Calculated properties

Compound, Space group, Case, Theory, Remark, Result, experimental value
TaNbP2, Imm2, -1% biaxial strain in the (001) plane, PET-MAD-S 1.6 (machine-learned potential), -, "energy relative to the unstrained cell 3.152 meV/atom; mean in-plane stress, positive in tension -3.240 GPa", -
chalcopyrite CdSnAs2, -, -, PET-OMAD-S (machine-learned potential), -, volume 28.0 Å³ per atom, -
cubic PbHfO3, Pm-3m, "at 4 GPa, started as Pm-3m", PBEsol, -, calculated smallest direct gap 2.397 eV, "PbHfO3 (perovskite, Pbam) at ambient pressure: band gap = 3.4 eV (optical measurement)"
trigonal AuBiAsF, P3m1, -, PET-MAD-S 1.6 (machine-learned potential), doubtful: it includes the strain energy of another functional's geometry, formation energy -0.46 eV per atom, -
monoclinic cobalt iridium silicide CoIr3Si4, Pm, -, r2SCAN, -, calculated band gap 0.00 eV, -
orthorhombic yttrium rhenium ruthenium silicide YReRu2Si2, Cmmm, +2% uniaxial strain along [100], SevenNet-0 (machine-learned potential), -, volume 16.6 Å³ per atom, -
Mo2TiS3Se3, -, sheet, PBE, -, density of states within about 0.2 eV of the Fermi level 0.433 states/eV per atom, -
trigonal Hg2STe, P3m1, -, PBE+D3, -, volume 30.7 Å³ per atom, -
tetragonal sodium lanthanum hafnium oxide NaLaHf2O6, P4/mmm, -, PBEsol, -, lowest optical phonon at the zone centre (negative if imaginary) -70.32 cm⁻¹, -
fluorite CdF2, Fm-3m, -, PET-OMat-S+D3(BJ) (machine-learned potential), -, volume 13.5 Å³ per atom, volume = 13.03 Å³/atom (diffraction)
rhombohedral Sb2Te3, R-3m, "+2% biaxial strain in the (0001) plane, other dimensions held", optB88-vdW, -, "energy relative to the unstrained cell 7.425 meV/atom; mean in-plane stress, positive in tension 1.657 GPa", -
Rb3NbS4, I-42m, on the lattice of Rb3NbSe4, PBE, -, mean distance to the nearest neighbour 2.746 Å; mean distance from the S site to its first shell of neighbours 2.307 Å, -
orthorhombic tungsten titanium silicide WTiSi2, Pmc21, -, LDA, doubtful: it includes the strain energy of another functional's geometry, formation energy -0.45 eV per atom, -
trigonal gold aluminum selenide AuAlSe2, P3m1, -, MACE-MPA-0 (machine-learned potential), -, elastic constant C44 6.70 GPa, -
monoclinic gold bismuth selenide AuBiSe4, P2/m, -, r2SCAN+rVV10, -, density of states within about 0.2 eV of the Fermi level 0.132 states/eV per atom, -
hexagonal intermetallic IrRh2Co9, P-62m, +1.5% biaxial strain in the (0001) plane, PBEsol, -, calculated band gap 0.00 eV, -
trigonal Sc2Ge2Te5, P-3m1, +3% uniaxial strain along [1-100], rev-vdW-DF2, -, volume 29.0 Å³ per atom, -
NiCo5Pd2, P3m1, -3% biaxial strain in the (0001) plane, PBE, -, density of states within about 0.2 eV of the Fermi level 0.890 states/eV per atom; spin polarisation near the Fermi level -58.84 %; largest spin moment on one atom 1.716 μB, -
HgZn3Se2Te2, P3m1, -, PET-OMAD-S (machine-learned potential), -, elastic constant C44 12.04 GPa; Poisson's ratio (Hill average) 0.360; longitudinal speed of sound in a polycrystal 3.358 km/s; transverse speed of sound in a polycrystal 1.569 km/s; elastic Debye temperature 176.0 K, -
monoclinic PbSi3C2Ge2, Pm, +2% uniaxial strain along [001], PBE, -, longest distance from Si to its first shell of neighbours 3.204 Å, -
trigonal Sn2SSe3, P3m1, -, HSEsol, -, calculated band gap 1.09 eV, -
rhombohedral K2ClBr, R-3m, +1.5% uniaxial strain along [11-20], SevenNet-l3i5+D3(BJ) (machine-learned potential), -, volume 33.1 Å³ per atom, -
orthorhombic Sn2SiGeO8, Pmmm, -0.5% uniaxial strain along [100], r2SCAN, -, volume 10.4 Å³ per atom, -
orthorhombic In3GaP2As2, Pmm2, -, PBEsol, doubtful: the gap is so narrow that the bands may be crossed or inverted, calculated band gap 0.14 eV, -
rhombohedral cobalt nickel titanium oxide CoNiTi2O6, R3, "+1.5% uniaxial strain along [0001], other dimensions held", PBEsol, -, "largest spin moment on one atom 2.508 μB; energy relative to the unstrained cell 1.494 meV/atom; uniaxial stress, positive in tension 3.939 GPa; density of states within about 0.2 eV of the Fermi level 0.701 states/eV per atom; spin polarisation near the Fermi level -100 %", -
monoclinic scandium indium nitride ScIn3N4, Cm, -, PET-MAD-S 1.6 (machine-learned potential), -, formation energy -0.56 eV per atom, -
kesterite-type Cu2ZnSnSe4, -, -2.25% biaxial strain in the (001) plane, PBE+D3(BJ), -, calculated band gap 0.00 eV, "unstrained Cu2ZnSnSe4 (kesterite, I-4): band gap = 1.0 eV (approximate value)"
trigonal zinc cadmium telluride ZnCd5Te6, P31m, -2% biaxial strain in the (0001) plane, Stillinger-Weber (force field), -, "energy relative to the unstrained cell 6.992 meV/atom; mean in-plane stress, positive in tension -1.724 GPa", -
orthorhombic intermetallic AuCuSn8, C222, -, PET-MAD-S 1.6 (machine-learned potential), -, formation energy 0.09 eV per atom, -
hexagonal intermetallic LiRh, P-6m2, -2% biaxial strain in the (0001) plane, PBEsol, -, "mean Fermi velocity 4.706 10⁵ m/s; energy relative to the unstrained cell 15.19 meV/atom; mean in-plane stress, positive in tension -9.644 GPa", -
hexagonal cobalt silicide Co2Si, P63/mmc, at 16 GPa, LAK, -, density of states within about 0.2 eV of the Fermi level 0.624 states/eV per atom, -
GaP, P63mc, on the lattice of InP, PET-OMAD-S (machine-learned potential), -, elastic constant C44 31.49 GPa; Poisson's ratio (Hill average) 0.011; longitudinal speed of sound in a polycrystal 4.540 km/s; transverse speed of sound in a polycrystal 3.192 km/s; elastic Debye temperature 350.8 K, "unstrained GaP (F-43m): longitudinal speed of sound = 6.3 km/s, transverse speed of sound = 3.75 km/s; unstrained GaP (zincblende, F-43m): Poisson's ratio = 0.307, Debye temperature = 450 K (0 K)"